First-principles data

Formula	Symmetry	Case	Method	Remark	Highest phonon wavenumber at q = 0 (without LO–TO splitting) [cm-1]	experiment
PbHgSSe	P4/mmm	-	PET-OMat-S (machine-learned potential)	without LO-TO splitting	112	-
YScN2	P3m1	-	PBE	without LO-TO splitting	527	-
β-MoSi2	P6222	+3.6% biaxial strain in the (0001) plane	PBE	without LO-TO splitting	405	unstrained MoSi2 (I4/mmm): highest zone-centre phonon 440 cm⁻¹ (Raman scattering)
ordered CsBr0.5I0.5	P4/mmm	-	PBE	without LO-TO splitting	73	-
β-GaSe	-	(0001) biaxial strain, ε_∥ = +1.6%, ε_⊥ = 0	PBE+D3(BJ)	without LO-TO splitting	299	unstrained GaSe (hexagonal layered (beta), P63/mmc): highest zone-centre phonon 306.4 cm⁻¹ (single crystal, Raman scattering)
bulk Janus 3R-MoSSe	-	-	GFN1-xTB (tight binding)	doubtful: it relaxed to a cell whose proportions differ from the given one's by over 8%; without LO-TO splitting	364	MoSSe (Janus 2H-type monolayer, P3m1): highest zone-centre phonon 444 cm⁻¹ (monolayer, 10 K, Raman)
InScSe2Te	-	atomically thin sheet	SevenNet-0 (machine-learned potential)	without LO-TO splitting	227	-
tetragonal scheelite NaO4I	-	-	PBE	without LO-TO splitting	798	highest zone-centre phonon 847.3 cm⁻¹ (powder, 293 K, Raman)
cuprite (Cu2O)	-	-	rigid-ion Morse (force field)	without LO-TO splitting	706	highest zone-centre phonon 79 meV (Γ4- (Γ15-) mode)
ordered In0.5Ga0.5Sb	P3m1	(0001) biaxial strain, ε_∥ = -3%, ε_⊥ = 0	LDA	without LO-TO splitting	227	-
AlB2-type HfB2	P6/mmm	under uniaxial strain of +3% in the [0001] direction	PBE	without LO-TO splitting	825	-
In2Ca2O5	Ima2	-	PBE	without LO-TO splitting	626	-
AgI-IV	-	(001)-plane biaxial strain: +3%	r2SCAN+D3(BJ)	without LO-TO splitting	116	AgI (P63mc): highest zone-centre phonon 112 cm⁻¹ (nanostructure, Raman scattering)
SnSiO4	Cmmm	-	LDA	without LO-TO splitting	848	-
CuLiClBr	P3m1	-	optB88-vdW	without LO-TO splitting	373	-
SnGeO2	P4/nmm	+1.5% biaxial strain in the (001) plane	r2SCAN+rVV10	without LO-TO splitting	541	-
rock-salt CsI	-	-	r2SCAN	without LO-TO splitting	62	CsI (Pm-3m): highest zone-centre phonon 63.71 cm⁻¹ (measured phonon dispersion)
RuCo2NiSi8	Cm	-	MACE-MPA-0 (machine-learned potential)	without LO-TO splitting	360	-
H2FeO2	-	sheet, +0.5% biaxial strain in its plane	MACE-MPA-0 (machine-learned potential)	without LO-TO splitting	3793	-
C15 Al2Y	-	in the LuAl2 lattice	WC	without LO-TO splitting	447	-
2H-TaS2	P63/mmc	-	LDA	without LO-TO splitting	403	highest zone-centre phonon 400 cm⁻¹ (2H, Raman spectroscopy)
Sn3Ge	P-4m2	-2.4% biaxial strain in the (001) plane	PBE	without LO-TO splitting	206	-
ordered GeS0.5Se0.5	Pmm2	-	PET-OMat-S (machine-learned potential)	without LO-TO splitting	225	-
coloradoite (HgTe)	-	-	Stillinger-Weber (force field)	without LO-TO splitting	171	HgTe (zinc blende, F-43m): highest zone-centre phonon 116 cm⁻¹ (film, 1.5 K, resonant Raman scattering)
BiSbSe2Te	-	atomically thin sheet, isotropic in-plane strain of +3%	PBE	without LO-TO splitting	165	-
beta-quartz GeO2	-	-	PBEsol	without LO-TO splitting	1005	GeO2 (rutile-type, P42/mnm): highest zone-centre phonon 873 cm⁻¹ (300 K, micro-Raman spectroscopy)
GaIn2SbAs2	I-4m2	-	PET-MAD-S 1.6+D3(BJ) (machine-learned potential)	without LO-TO splitting	240	-
In8PAs7	I-42m	-	GFN1-xTB (tight binding)	without LO-TO splitting	328	-
Al4AgNiMn2	Pmmm	-	PET-OMat-S (machine-learned potential)	without LO-TO splitting	373	-
ZnPdMg2	P4/mmm	ε = +1% along [001], all other strain components zero	PET-OMat-S (machine-learned potential)	without LO-TO splitting	270	-
TiGeO4	Cmmm	-	rigid-ion Morse (force field)	without LO-TO splitting	929	-
CdZnO2	P-4m2	+0.75% uniaxial strain along [100]	PET-MAD-S 1.6 (machine-learned potential)	without LO-TO splitting	499	-